First-principles data

Q: What does PBEsol give for C3 Nb1 Ta1 V1 in Cm?
A: The density of electronic states g(E) within roughly 0.4 eV on either side of the Fermi level is 0.421 states/eV per atom and the energy relative to the C2/m ordering with 67% unlike pairs is 0.752 meV/atom.

Task: estimate the PBEsol result for Ti2Hf3Nb2C7 in Imm2 (+1.5% biaxial strain in the (001) plane).
Answer: density of electronic states g(E) within roughly 0.4 eV on either side of the Fermi level 0.249 states/eV per atom, strain energy per atom 9.143 meV/atom and half-trace of the in-plane stress tensor (compression negative) 8.661 GPa

Task: estimate the PBE+rVV10L result for Nb4 Se9 Te1 Zr1 in P3m1.
Answer: density of electronic states g(E) within roughly 0.4 eV on either side of the Fermi level 0.511 states/eV per atom

Q: What does PBEsol give for Al1 Au1 Mn2 in P4/mmm (at the lattice parameters of Mn2AuZn)?
A: The density of electronic states g(E) within roughly 0.4 eV on either side of the Fermi level is 0.573 states/eV per atom and the largest atomic spin magnetic moment is 3.265 Bohr magnetons.

Q: What does vdW-DF-cx give for Cd1 O2 Sn1 in P4mm (at a pressure of 1 GPa) (remark: doubtful: the average over energy may be far from the value at the Fermi level itself, and can even change the other way)?
A: The density of electronic states g(E) within roughly 0.4 eV on either side of the Fermi level is 0.304 states/eV per atom.

Task: estimate the PBEsol result for Fe1 Na1 O2 in R-3m (spin-paired calculation) (remark: doubtful).
Answer: density of electronic states g(E) within roughly 0.4 eV on either side of the Fermi level 0.964 states/eV per atom

Task: estimate the LDA result for B7 In1 P8 in Pmm2 (at a pressure of 1.5 GPa).
Answer: density of electronic states g(E) within roughly 0.4 eV on either side of the Fermi level 0.083 states/eV per atom

Task: estimate the revPBE result for Al1 Fe3 H1 in Pm-3m (moments aligned ferromagnetically).
Answer: density of electronic states g(E) within roughly 0.4 eV on either side of the Fermi level 0.723 states/eV per atom, degree of spin polarisation around E_F -66.03 % and largest atomic spin magnetic moment 2.047 Bohr magnetons

Q: What does PBE give for Nb3Te4 in P63/m (+1% biaxial strain in the (0001) plane)?
A: The density of electronic states g(E) within roughly 0.4 eV on either side of the Fermi level is 0.429 states/eV per atom, the strain energy per atom is 0.950 meV/atom and the half-trace of the in-plane stress tensor (compression negative) is 0.834 GPa.

Task: estimate the PBE result for Co in Fm-3m (spins ferromagnetic).
Answer: density of electronic states g(E) within roughly 0.4 eV on either side of the Fermi level 1.119 states/eV per atom, degree of spin polarisation around E_F -62.09 % and largest atomic spin magnetic moment 1.680 Bohr magnetons
Experimentally, Co (cubic close-packed (fcc), nanocrystalline, Fm-3m) has an ordered moment of 1.8 μB (film, 21.6 nm, for Co, 300 K, SQUID magnetometry).

Task: estimate the PBE result for C2 Ta3 V1 in P63/mmc.
Answer: density of electronic states g(E) within roughly 0.4 eV on either side of the Fermi level 0.695 states/eV per atom, degree of spin polarisation around E_F -0.98 % and largest atomic spin magnetic moment 0.904 Bohr magnetons

Q: What does WC give for Nb1 Ni9 Zn2 in P4/mmm (remark: doubtful)?
A: The density of electronic states g(E) within roughly 0.4 eV on either side of the Fermi level is 0.831 states/eV per atom and the degree of spin polarisation around E_F is -31.60 %.

Q: What does r2SCAN give for Au6 Bi1 In4 Sn1 in C2/m (-3.6% equibiaxial strain in (010), other strain components zero) (remark: doubtful: a control may not isolate what it is meant to, or may not be quite as described)?
A: The density of electronic states g(E) within roughly 0.4 eV on either side of the Fermi level is 0.364 states/eV per atom.

Task: estimate the LDA result for As1 Cu4 P3 Zn4 in P-43m.
Answer: density of electronic states g(E) within roughly 0.4 eV on either side of the Fermi level 0.087 states/eV per atom

Q: What does PBE give for S2 Sn1 Te2 W1 in Imm2?
A: The density of electronic states g(E) within roughly 0.4 eV on either side of the Fermi level is 0.439 states/eV per atom.

Q: What does LDA give for N2 Ta1 V1 in P3m1?
A: The density of electronic states g(E) within roughly 0.4 eV on either side of the Fermi level is 0.563 states/eV per atom.

Task: estimate the TPSS result for C2 Ta1 Ti1 in P2/m (+1.5% [001] uniaxial strain).
Answer: density of electronic states g(E) within roughly 0.4 eV on either side of the Fermi level 0.290 states/eV per atom

Q: What does PBEsol give for Al4 C5 Hf1 Zr1 in R3m (under biaxial strain of +2.4% in the (0001) plane)?
A: The density of electronic states g(E) within roughly 0.4 eV on either side of the Fermi level is 0.160 states/eV per atom, the strain energy per atom is 19.09 meV/atom and the half-trace of the in-plane stress tensor (compression negative) is 10.39 GPa.

Q: What does GFN1-xTB (tight binding) give for GeSi6C7 in R3m (at 6 GPa)?
A: The density of electronic states g(E) within roughly 0.4 eV on either side of the Fermi level is 0.235 states/eV per atom.

Task: estimate the PBEsol result for Ta2W3MoN6 in Amm2 (+4.5% uniaxial strain along [010], other dimensions held).
Answer: density of electronic states g(E) within roughly 0.4 eV on either side of the Fermi level 0.491 states/eV per atom

Q: What does PBE+D3(BJ) give for Mo2 S8 V1 W1 in Imm2 ([001], [010] shear strain component = +2.25%)?
A: The density of electronic states g(E) within roughly 0.4 eV on either side of the Fermi level is 0.235 states/eV per atom, the strain energy per atom is 0.490 meV/atom and the shear component of the stress tensor is 0.400 GPa.

Task: estimate the r2SCAN result for C5 Ge2 Si5 in P3m1 (at a pressure of 1 GPa).
Answer: density of electronic states g(E) within roughly 0.4 eV on either side of the Fermi level 0.197 states/eV per atom

Q: What does PBE give for Pb1 Pt10 Si2 Sn1 in Pmmm?
A: The density of electronic states g(E) within roughly 0.4 eV on either side of the Fermi level is 0.217 states/eV per atom.

Q: What does LDA give for Na1 Ni1 O2 in Cmcm (alternating spin-up and spin-down (010) planes) (remark: doubtful: the average over energy may be far from the value at the Fermi level itself, and can even change the other way)?
A: The density of electronic states g(E) within roughly 0.4 eV on either side of the Fermi level is 0.428 states/eV per atom.